CdI2-type hafnium ditelluride, -0.8% uniaxial strain along [11-20] / r2SCAN+D3(BJ) / mean transverse strain: 0.156 %
simple cubic silicon, started as Pm-3m / rev-vdW-DF2 / volume: 16.3 Å³ per atom; vs experiment: Si (Fd-3m): volume 20.02 Å³/atom (300 K, diffraction)
TiGeSe (No. 129) / PET-MAD-S 1.6 (machine-learned potential) (remark: without LO-TO splitting) / highest zone-center phonon: 311 cm⁻¹
titanium manganese sulfide (TiMn$_{2}$S$_{6}$) (No. 12), at 1 GPa / r2SCAN-L / magnetic moment: 0.64 μB per atom
Hf-Ti-Ru compound Hf$_{2}$TiRu (No. 123), -1.5% biaxial strain in the (001) plane / DFT (r2SCAN) / lattice constant a: 3.175 Å / lattice constant c: 7.139 Å / density: 11.67 g/cm³ / mean distance to the nearest neighbour: 2.820 Å / shortest distance from Hf to its first shell of neighbours: 2.770 Å / longest distance from Hf to its first shell of neighbours: 3.243 Å
strontium palladium phosphide (SrPdP) (No. 194) / DFT (PBEsol) / volume: 21.5 Å³ per atom
ordered ScPdCuGa$_{0.5}$Al$_{0.25}$In$_{0.25}$ (No. 121) / PET-OMAD-S (machine-learned potential) / bulk modulus: 117 GPa
Cs$_{2}$CrClBr$_{5}$ (No. 107), spins ferromagnetic / MGGAC / magnetic moment: 0.23 μB per atom
Ti5MoCo4 (P4/mmm) / DFT (r2SCAN) / volume: 13.5 Å³ per atom
C7H8O2Te (P-1) / DD-r2SCANH+SOC / theoretical band gap: 4.37 eV
ordered BBr$_{1.5}$I$_{1.5}$ (No. 174), at 3 GPa / r2SCAN+D3(BJ) / volume: 28.8 Å³ per atom
MnP-type iridium monosilicide (No. 62), +1.5% uniaxial strain along [010] / hybrid DFT (HSE06) / theoretical band gap: 0.00 eV
barium indium oxide (Ba$_{3}$In$_{2}$O$_{6}$) (No. 139), +0.75% uniaxial strain along [100] / optB88-vdW / hole mass (harmonic mean over directions): 1.013 m_e
Ru-Ni-Cu-Al compound Ru$_{2}$NiCuAl$_{2}$ (No. 99), +1% uniaxial strain along [100] / DFT (PBEsol) / volume: 12.5 Å³ per atom
YGeTaO$_{6}$ (No. 149) / hybrid DFT (HSE06) / energy relative to the P-31c order: 2.368 meV/atom
strontium palladium germanide (SrPd$_{3}$Ge) (No. 74) / DFT (PBEsol) / bulk modulus: 87 GPa
GeBi$_{2}$S$_{2}$Te$_{2}$ (No. 25) / TM (remark: doubtful: it includes the strain energy of another functional's geometry) / formation energy: -0.15 eV per atom
Ir4SiGe (Pmn21) / r2SCAN+rVV10 / formation energy: -0.29 eV per atom
1T-platinum disulfide (No. 164) / r2SCAN+D3(BJ)-ATM / volume: 19.0 Å³ per atom; vs experiment: volume 18.26 Å³/atom (diffraction)
Mn-Fe-Co-Pd compound MnFe$_{4}$Co$_{2}$Pd (No. 139) / DFT (PBEsol) / longitudinal speed of sound in a polycrystal: 5.868 km/s / transverse speed of sound in a polycrystal: 2.976 km/s / elastic Debye temperature: 436.6 K
magnesium metasilicate post-perovskite (No. 63), +1.2% uniaxial strain along [100] / DFT (r2SCAN) / electron effective mass: 0.39 electron masses
ordered Cs$_{0.5}$Rb$_{0.5}$KPtTe$_{2}$ (No. 5), -1% biaxial strain in the (010) plane / DFT (r2SCAN) / volume: 34.7 Å³ per atom
RuCo2NiIrAl5 (Amm2) / DFT (r2SCAN) / volume: 12.3 Å³ per atom
C$_{20}$H$_{17}$N$_{3}$O$_{3}$ (No. 1), at 4 GPa / HSE06+D3 / volume: 8.1 Å³ per atom; vs experiment: C20H17N3O3 (P1) at ambient pressure: volume 10.45 Å³/atom (293 K, diffraction)